Simulation summary

We ran vdW-DF-cx on LiSnN (space group P63mc) and found that its atomic volume is 15.0 Å³/atom. We ran PBE on Y4Pt3As4 (space group Imm2) and found that its atomic volume is 21.6 Å³/atom. We ran PBE on LiMn2O4 (space group Fd-3m) and found that its atomic volume is 9.7 Å³/atom. When it is measured, the volume is 10.00 Å³/atom (diffraction). We ran PBE on MgTi10H8 (space group R-3m) and found that its atomic volume is 10.7 Å³/atom.